[HSE06] Tb₄N₂Se₃ (001) surface (space group C2/m, no. 12), a half layer of Se termination above Tb, from the bulk band edges (remark: 4f levels left out): valence band maximum below the vacuum level = 5.80 eV
[HSE06] lanthanum metaphosphate (LaP₃O₉) (space group C222₁, no. 20), (110) slab, LaO termination above 2 O, from the bulk band edges: valence band maximum below the vacuum level = 7.72 eV
[HSE06] K₂NaAlP₂ (011) surface (space group Ibam, no. 72), P termination above K, from the bulk band edges: valence band maximum below the vacuum level = 4.11 eV
[r2SCAN+rVV10] Sr3LaP3 (space group P213), (210) surface, ending in 2 Sr over P, from the bulk band edges: valence band maximum below the vacuum level = 3.23 eV
[r2SCAN+rVV10] BiGeTe₃ (0001) surface (space group P3̄1m, no. 162), 3 Te termination above Ge, from the bulk band edges: valence band maximum below the vacuum level = 4.98 eV
[HSE06] NaGdSe2 (space group R-3m), (0001) surface, ending in half a plane of Na over Se, from the bulk band edges: valence band maximum below the vacuum level = 3.76 eV
[HSE06] magnesium niobate (MgNb₂O₆) (space group Pbcn, no. 60), (110) slab, O termination above O and MgNb, from the bulk band edges: valence band maximum below the vacuum level = 8.21 eV
[r2SCAN+rVV10] 3R-tungsten disulphide (0001) surface, S termination above W, from the bulk band edges: valence band maximum below the vacuum level = 5.21 eV [measured: WS2 (R3m): ionisation energy 5.74 eV (film, 1 layer)]
[r2SCAN+rVV10] CdI2-type germanium diiodide (0001) surface, I termination above Ge, from the bulk band edges: valence band maximum below the vacuum level = 5.89 eV
[r2SCAN] lithium hydrogen selenite (LiHSeO₃) (space group P2₁2₁2₁, no. 19), (102) slab, LiHO₂ termination above O, from the bulk band edges: valence band maximum below the vacuum level = 7.08 eV
[HSE06] Sr₂CoSi₂O₇ (110) surface (space group P4̄2₁m, no. 113), Sr termination above 2 O, from the bulk band edges: valence band maximum below the vacuum level = 4.75 eV
[r2SCAN] RbC₂N₇O₆ (010) surface (space group P1̄, no. 2), O termination above O and N, from the bulk band edges: valence band maximum below the vacuum level = 7.27 eV
[HSE06] cesium tetrathiotungstate (Cs₂WS₄) (space group Pnma, no. 62), (100) slab, CsS₂ termination above S, a half layer of W and CsS, from the bulk band edges: valence band maximum below the vacuum level = 6.22 eV
[r2SCAN] CaSeO3 (space group P21/c), (001) surface, ending in O over Ca, from the bulk band edges: valence band maximum below the vacuum level = 5.99 eV
[HSE06] Ca₄Nb₂O₉ (001) surface (space group P2₁/c, no. 14), a half layer of O termination above CaO, from the bulk band edges: valence band maximum below the vacuum level = 7.65 eV
[HSE06] vysotskite (PdS) (space group P42/m), (101) surface, ending in Pd over 2 S, from the bulk band edges: valence band maximum below the vacuum level = 6.13 eV
[HSE06] Ba3In2P4 (space group C2/c), (110) surface, ending in InP over Ba, from the bulk band edges: valence band maximum below the vacuum level = 3.87 eV
[r2SCAN] antifluorite distrontium silicide (331) surface, Sr termination above Si, from the bulk band edges: valence band maximum below the vacuum level = 2.93 eV
[HSE06] MnSnF₆ (011̄2) surface (space group R3̄, no. 148), F termination above 2 F, from the bulk band edges: valence band maximum below the vacuum level = 8.90 eV
[HSE06] MoSbOF₉ (102̄) surface (space group P2₁/c, no. 14), F termination above F, from the bulk band edges: valence band maximum below the vacuum level = 11.44 eV
[r2SCAN] CoGeTe (100) surface (space group Pbca, no. 61), Ge termination above Te, from the bulk band edges: valence band maximum below the vacuum level = 5.05 eV
[r2SCAN+U+rVV10] MnSb2F12 (space group P-1), (011) surface, ending in F over F and F, from the bulk band edges: valence band maximum below the vacuum level = 9.42 eV
[r2SCAN+rVV10] CuHg₂AlTe₄ (110) surface (space group Pmn2₁, no. 31), CuTe termination above HgTe, from the bulk band edges: valence band maximum below the vacuum level = 4.92 eV
[r2SCAN] MgSe₂ (001) surface (space group Pnnm, no. 58), MgSe₂ termination above MgSe₂, from the bulk band edges: valence band maximum below the vacuum level = 5.52 eV